## Al2Ni [C2/c]
MACE-MPA-0 (machine-learned potential) results
cell volume per atom: 13.3 Å3/atom

## rocksalt CsBr, (0 0 1) face, film thickness 10.8 Å
revPBE+D3(BJ) results
remark: doubtful: it includes the strain energy of another functional's geometry
surface energy γ: 0.16 J/m^2

## Zr2Au intermetallic [I4/mmm]
rev-vdW-DF2 results
remark: doubtful: it includes the strain energy of another functional's geometry
enthalpy of formation: -0.46 eV atom⁻¹

## HfNbC2 [P-6m2]
DFT-LDA results
electronic density of states near the Fermi level (within about 0.2 eV): 0.503 states/eV per atom
avg. Fermi velocity v_F: 4.462 10⁵ m/s

## MoP2 [C2/m], (100) surface, 11.1 Å film
GGA-PBE results
work function φ: 4.64 eV

## GaAlNP [P3m1], point defect Ge_Ga, 1 out of 9
PET-OMat-S (machine-learned potential) results
energy of substitution: 1.14 eV

## In3P2As [I-4m2], point defect V_As^0, vs. pure elements, 30 atoms/cell
SevenNet-l3i5+D3(BJ) (machine-learned potential) results
E_f: 1.98 eV

## Fe [Fm-3m], (0 0 1) face, film thickness 11.9 Å
MEAM (force field) results
surface energy γ: 2.35 J/m^2
measured: Fe (Im-3m): mean surface energy 2.475 J/m² (extrapolated to 0 K, from the liquid's surface tension)

## MgZnO2 [P3m1]
GGA-PBEsol results
cell parameter a: 3.265 angstrom
c-axis length: 5.125 angstrom
calculated density: 4.270 g/cm³
avg. NN distance r_NN: 1.971 angstrom
average distance from Mg to its 4 nearest neighbors: 1.971 angstrom

## GaN, (110) film, about 8 Å thick, with In for the outermost Ga
WC results
ionization energy: 4.54 eV

## Si2CGe [R3m]
r²SCAN results
remark: doubtful: it includes the strain energy of another functional's geometry
enthalpy of formation: 0.36 eV atom⁻¹

## WSSe [Cm], two-dimensional crystal, layer count 2
optB88-vdW results
remark: doubtful
ionization energy: 4.84 eV

## KMgBi intermetallic [P4/nmm], (1 0 0) face, film thickness 12.2 Å
BLYP results
surface energy γ: 0.32 J/m^2

## Al3PAs2 [P3m1], point defect P_Al^0 (next to 3 As and 1 P), biaxially strained by +1.2% in the (0001) plane ({111} in cubic notation), cell of 24 atoms, elemental reference states
GGA-PBEsol results
E_f: 2.38 eV

## gallium aluminum indium nitride (GaAl3In2N6) [P3m1], point defect Zn_Ga, 1 out of 4
PBEsol+D3(BJ) results
remark: doubtful
cell spin magnetic moment: 0.008 μB
highest spin magnetic moment among all atomic sites: 0.001 μB

## ScAu2In [Fm-3m], (110) surface, 4.7 Å film
r²SCAN results
surface energy γ: 0.97 J/m^2

## tin oxide (SnO2) [P3221]
GGA-PBEsol results
cell volume per atom: 16.4 Å3/atom
measured: SnO2 (P42/mnm): volume 11.92 Å³/atom (diffraction)

## Pb3S2Se [I4/mmm]
r2SCAN+rVV10 results
cell volume per atom: 27.2 Å3/atom

## wurtzite SiC, (10-10) face, H-terminated 8.0 Å slab
r²SCAN results
ionization energy: 5.17 eV

## lead telluride (PbTe) [Fm-3m], (1 1 0) face, film thickness 18.1 Å
r2SCAN+rVV10 results
EA: 3.92 eV
measured: PbTe (Fm-3m): electron affinity 4.6 eV

## hafnium nitride (HfN) [I4/mmm], point defect O_i^0, N-rich chemical potentials, 32 atoms per supercell, biaxial ε_∥ = +0.75% in (001)
r²SCAN results
E_f: -1.07 eV

## Cu2Sb-type MnAlGe [P4/nmm]
GGA-PBEsol results
cell parameter a: 3.849 angstrom
c-axis length: 5.825 angstrom
calculated density: 5.949 g/cm³
avg. NN distance r_NN: 2.506 angstrom
min. internuclear distance: 2.500 angstrom
measured: a = 3.91, c = 5.943 Å (tetragonal, X-ray diffraction), density 5.65 g/cm³ (tetragonal)

## wurtzite CdSe [P63mc], (11-20) face, film thickness 10.8 Å
RPBE results
ionization energy: 5.67 eV
measured: CdSe (wurtzite, P63mc): ionisation energy 6.62 eV (photothreshold)

## MgO [Fm-3m], (001) surface, 4.3 Å film
GGA-PBE results
computed minimum vertical band gap: 3.292 eV
measured: bulk MgO (rock-salt, Fm-3m): band gap 7.8 eV (approximate)